{"formula": "TaNb₃O₈", "sg": "Cmmm", "case": "(100) surface plane, 10.4 Å film", "xc": "PBEsol", "work function [eV]": 3.86}
{"formula": "Sr", "sg": "Im3̄m", "case": "(110) surface plane, 13.2 Å film", "xc": "PBEsol", "work function [eV]": 2.54, "measured": "Sr (phase not stated): work function 2.59 eV (polycrystal, less well substantiated, thermionic)"}
{"formula": "TiTaNbC3", "sg": "I4mm", "case": "(110) surface, 4.4 Å film", "xc": "PBEsol", "work function [eV]": 3.55}
{"formula": "Co₃Ge₂", "sg": "P6̄m2", "case": "(112̄0) surface plane, 5.8 Å film", "xc": "PBEsol", "work function [eV]": 4.89}
{"formula": "CdI2-type RhTe₂", "case": "(101̄0) surface plane, 6.8 Å film", "xc": "PBEsol", "work function [eV]": 4.76}
{"formula": "HfZr", "case": "(112̄0)-oriented slab, about 8 Å thick, with Al for the outermost Hf", "xc": "r2SCAN", "work function [eV]": 3.51}
{"formula": "AuCuSn₂", "sg": "P3̄m1", "case": "(101̄0) surface plane, 3.7 Å film", "xc": "PBEsol", "work function [eV]": 4.40}
{"formula": "PdAuSn₈", "sg": "C222", "case": "(010) surface plane, 17.6 Å film", "xc": "PBE", "work function [eV]": 3.99}
{"formula": "MoPt2-type VPt2", "sg": "Immm", "case": "(001) surface, 12.6 Å film", "xc": "r2SCAN", "work function [eV]": 5.25}
{"formula": "Sb₂Se₂Te", "case": "neutral missing antimony atom (VSb) in a sheet, 35-atom cell", "xc": "LDA", "remark": "doubtful", "work function [eV]": 5.80}
{"formula": "MoRh", "sg": "P6̄m2", "case": "(112̄0) surface plane, 4.1 Å film", "xc": "PBEsol", "work function [eV]": 4.58}
{"formula": "ZrTa₂C₃", "sg": "Immm", "case": "(010) surface plane, 4.6 Å film", "xc": "PBE", "work function [eV]": 3.09}
{"formula": "TiS₂", "case": "atomically thin sheet", "xc": "PBE", "work function [eV]": 5.69}
{"formula": "Sb₂Se₃", "case": "neutral missing antimony atom (VSb) (3-fold site) in a sheet, 30-atom cell", "xc": "r2SCAN", "remark": "doubtful", "work function [eV]": 5.42}
{"formula": "Au", "case": "(311) surface plane, 8.6 Å film", "xc": "PBE", "work function [eV]": 5.09, "measured": "Au (Fm-3m): work function 5.1 eV (approximate)"}
{"formula": "Fe", "sg": "Fm3̄m", "case": "(110) surface plane, 7.2 Å film", "xc": "PBEsol", "remark": "doubtful", "work function [eV]": 4.45, "measured": "Fe (phase not stated): work function 4.5 eV (single crystal, (110) face, stepped surface)"}
{"formula": "AgAl₃", "sg": "C2/m", "case": "(001) surface plane, 9.9 Å film", "xc": "PBE", "work function [eV]": 4.11}
{"formula": "6R-TaS₂", "case": "atomically thin sheet, 3 layers", "xc": "PBE", "work function [eV]": 5.89, "measured": "TaS2 (P63/mmc): work function 5.6 eV"}
{"formula": "Si₃C₂Ge", "sg": "I4̄m2", "case": "(100) surface plane, 4.9 Å film", "xc": "PBE", "work function [eV]": 4.95}
{"formula": "NbWMo", "case": "(010) film, about 9 Å thick (on the ordered crystal's own axes), with Co for the outermost Mo", "xc": "PBE", "work function [eV]": 4.26}
{"formula": "MoReS₄", "sg": "Pmma", "case": "atomically thin sheet, 1 layer", "xc": "PBE+D3(BJ)", "work function [eV]": 4.53}
{"formula": "FeCoB₂", "sg": "Pmn2₁", "case": "(100) surface plane, 9.0 Å film", "xc": "PBE", "work function [eV]": 4.98}
{"formula": "Sb₄S₃Te₃", "sg": "C2/m", "case": "(010) surface plane, 6.1 Å film", "xc": "LDA", "remark": "doubtful", "work function [eV]": 4.81}
{"formula": "SnGe", "sg": "Pmma", "case": "(001) surface, 12.5 Å film, hydrogen-capped", "xc": "RPBE", "remark": "doubtful", "work function [eV]": 4.61}
{"formula": "L12 Zr₃Al", "case": "(111) surface plane, 10.0 Å film", "xc": "LDA", "work function [eV]": 4.36}
{"formula": "L12 Fe₃Ni", "case": "(111) surface plane, 8.3 Å film", "xc": "WC", "work function [eV]": 4.91}
{"formula": "ZrTiPt₂Si₂", "sg": "Pmn2₁", "case": "(100) surface plane, 5.8 Å film", "xc": "PBE", "work function [eV]": 4.43}
{"formula": "Hf₂Te₃S₃", "sg": "Pm", "case": "atomically thin sheet, 1 layer", "xc": "PBE+D3(BJ)", "work function [eV]": 4.80}
{"formula": "Bi₂Te₃", "case": "substitutional zinc impurity at the bismuth site (ZnBi) in a sheet, 12.5% Zn", "xc": "r2SCAN", "work function [eV]": 5.66}
{"formula": "half-Heusler NiMnSb", "sg": "F-43m", "case": "(110) surface, 8.3 Å film", "xc": "PBE", "work function [eV]": 4.38}
{"formula": "Pd₃Cu", "sg": "I4/mmm", "case": "(100) surface plane, 7.6 Å film", "xc": "PBEsol", "work function [eV]": 5.10}
{"formula": "CuTiGe", "sg": "Cmcm", "case": "(100) surface plane, 5.6 Å film", "xc": "PBE", "work function [eV]": 4.07}